{"formula": "Ga3Al4P3As4", "sg": "R3m", "xc": "PET-OMAD-S (machine-learned potential)", "Hill-averaged shear modulus G_H [GPa]": 38.51, "Hill-averaged Young's modulus [GPa]": 98.13, "elastic stiffness coefficient c11 [GPa]": 132.7, "elastic stiffness coefficient c12 [GPa]": 47.55, "elastic stiffness coefficient c13 [GPa]": 37.65, "elastic stiffness coefficient c33 [GPa]": 140.4}
{"formula": "Ca2SnO4", "sg": "Pbam", "xc": "r2SCAN+D3(BJ)", "formation energy from the elements [eV atom⁻¹]": -2.80}
{"formula": "LiAg3TiSe4", "sg": "P-43m, cubic", "xc": "DFT-PBEsol", "conduction-band effective mass [m_e]": 1.53}
{"formula": "HfInSe", "sg": "P4/nmm, tetragonal", "xc": "optB86b-vdW", "formation energy from the elements [eV atom⁻¹]": -0.65}
{"formula": "Ca2AuSb", "sg": "Fm-3m, cubic", "case": "in the unit cell of Ca2AuBi", "xc": "DFT-HSE06", "calculated minimum direct band gap [eV]": 0.344}
{"formula": "D022-Mn3Ga", "sg": "I4/mmm", "case": "-2% uniaxial strain along [001]", "xc": "optB88-vdW", "calculated energy band gap [eV]": 0.00, "experiment": "unstrained Mn3Ga (tetragonal DO22, I4/mmm): band gap 0 eV (a metal, no gap)"}
{"formula": "FrLaO2", "sg": "P6_3/mmc, hexagonal", "xc": "DD-r2SCANH+SOC", "calculated minimum direct band gap [eV]": 5.045}
{"formula": "B5N4Sb", "sg": "I-4, tetragonal", "xc": "HSE06+BSE", "n(589 nm) with excitonic effects": 2.655}
{"formula": "blue gold (AuIn2)", "case": "biaxial ε_∥ = +0.5%, (110) plane", "xc": "MACE-MPA-0 (machine-learned potential)", "strain energy E_s [meV per atom]": 0.266, "mean in-plane stress σ_∥ (positive = tensile) [GPa]": 0.340}
{"formula": "LaAuSb2", "sg": "P4/nmm, tetragonal", "case": "in the unit cell of LaCoSb2", "xc": "DFT-PBEsol", "lowest optical phonon frequency at Γ (imaginary shown as negative) [cm^-1]": 51.17}
{"formula": "SrBa3S4", "sg": "P4/mmm, tetragonal", "xc": "PET-OMAD-S (machine-learned potential)", "Hill-averaged shear modulus G_H [GPa]": 25.29, "Hill-averaged Young's modulus [GPa]": 63.71, "elastic stiffness coefficient c11 [GPa]": 76.10, "elastic stiffness coefficient c12 [GPa]": 41.46, "elastic stiffness coefficient c13 [GPa]": 15.18, "elastic stiffness coefficient c33 [GPa]": 102.1}
{"formula": "tetragonal rutile SnO2", "xc": "DFT-r2SCAN", "volume per atom [Å3/atom]": 12.1, "experiment": "volume 11.92 Å³/atom (diffraction)"}
{"formula": "LaAg2Al3", "sg": "P6/mmm", "case": "on the lattice of LaPd2Al3", "xc": "HSE12s", "electronic DOS in a window of about ±0.2 eV centered on the Fermi energy [states/eV per atom]": 0.247}
{"formula": "LaCu2Ga3", "sg": "P6/mmm, hexagonal", "case": "biaxial ε_∥ = -1.6%, (10-10) plane", "xc": "AM05", "volume per atom [Å3/atom]": 16.5}
{"formula": "chalcopyrite CuBSe2", "sg": "I-42d", "case": "+1.5% uniaxial strain along [110]", "xc": "DFT-PBEsol", "lowest optical phonon frequency at Γ (imaginary shown as negative) [cm^-1]": 72.96}
{"formula": "RbTaOI2Br2", "sg": "C2, monoclinic", "xc": "rVV10", "v_t (polycrystal) [km/s]": 1.581, "Debye temperature (elastic) [K]": 166.3}
{"formula": "HfZrCN", "sg": "Pmn21", "xc": "DFT-r2SCAN", "e-ph coupling constant": 0.436, "electron mean free path (EMFP) at room temperature [nm]": 7.795}
{"formula": "HfPdNi2Ge2", "sg": "P4mm", "case": "+3% biaxial strain in the (001) plane, other dimensions held", "xc": "DFT-PBEsol", "strain energy E_s [meV per atom]": 23.82, "mean in-plane stress σ_∥ (positive = tensile) [GPa]": 8.241}
{"formula": "GaAlO2", "sg": "R-3m, rhombohedral", "case": "-2.4% uniaxial strain parallel to [1-100]", "xc": "mBEEF", "calculated energy band gap [eV]": 0.00}
{"formula": "Cd3ZnTe4", "sg": "Pmm2, orthorhombic", "xc": "r2SCAN+rVV10", "conduction-band effective mass [m_e]": 0.10}
{"formula": "SrMg2InSn", "sg": "I4mm, tetragonal", "xc": "DFT-r2SCAN", "phonon-induced electrical resistivity parallel to the basal plane at room temperature [uOhm cm]": 11.74, "ρ_c (phonon-limited, 300 K) [uOhm cm]": 30.11, "e-ph coupling constant": 0.206, "electron mean free path (EMFP) at room temperature [nm]": 19.05}
{"formula": "YGa3Al2", "sg": "P-3m1, trigonal", "xc": "MACE-MPA-0 (machine-learned potential)", "bulk elastic modulus [GPa]": 73}
{"formula": "PNO2F6", "sg": "C2/m", "case": "at 2 GPa", "xc": "HSE06+D3", "remark": "doubtful: two programs disagree under rVV10", "unit-cell parameter a [angstrom]": 8.463, "distance from nitrogen to the closest atom in its first coordination shell [angstrom]": 1.122, "longest N–neighbour distance in the first coordination sphere [angstrom]": 1.122, "change in cell volume [%]": -7.669}
{"formula": "ZnAl2Te4", "sg": "P-42m, tetragonal", "xc": "PET-OMAD-S (machine-learned potential)", "volume per atom [Å3/atom]": 29.7}
{"formula": "Mg4IrCu", "sg": "I422", "xc": "r2SCAN-L", "electronic DOS in a window of about ±0.4 eV centered on the Fermi energy [states/eV per atom]": 0.294}
{"formula": "BSe", "sg": "R-3m, rhombohedral", "xc": "rev-vdW-DF2", "calculated minimum direct band gap [eV]": 2.944}
{"formula": "LaMnCoGe2", "sg": "I-4m2, tetragonal", "xc": "DFT-PBEsol", "electronic DOS in a window of about ±0.4 eV centered on the Fermi energy [states/eV per atom]": 0.877, "spin polarisation near the Fermi level [%]": -17.04, "maximum zone-centre phonon frequency ω_max of the modelled cell [cm^-1]": 293.2, "highest spin moment of any atom [Bohr magnetons]": 2.324, "energy relative to the composition-weighted average of LaMn2Ge2 and LaCo2Ge2 in their I4/mmm forms [meV per atom]": 13.55}
{"formula": "Ca8AgAu3", "sg": "P422, tetragonal", "xc": "DFT-HSE06", "remark": "doubtful", "electronic DOS in a window of about ±0.4 eV centered on the Fermi energy [states/eV per atom]": 0.611}
{"formula": "BaPbF4", "sg": "P4/mmm, tetragonal", "xc": "PBEsol+D3", "formation energy from the elements [eV atom⁻¹]": -3.32}
{"formula": "gray Se", "case": "biaxial ε_∥ = -0.75%, (10-10) plane", "xc": "HSE06+D3", "remark": "without LO-TO splitting", "highest optical phonon frequency at Γ [cm^-1]": 266, "experiment": "unstrained Se (trigonal, P3121): highest zone-centre phonon 237 cm⁻¹ (A1 mode, Raman scattering)"}
{"formula": "CsCl-type LiPd", "sg": "Pm-3m, cubic", "xc": "DFT (LDA)", "volume per atom [Å3/atom]": 12.2, "experiment": "volume 13.19 Å³/atom (diffraction)"}
{"formula": "Zn3Ag", "sg": "Cmmm, orthorhombic", "xc": "DFT-PBEsol", "lowest optical phonon frequency at Γ (imaginary shown as negative) [cm^-1]": 72.18}